(C6H18N2)Cl2 (P-1): theory against experiment

Volume. Calculations give 8.43 Å³/atom with r²SCAN+rVV10. Experiment gives 9.35 Å³/atom (293 K, diffraction).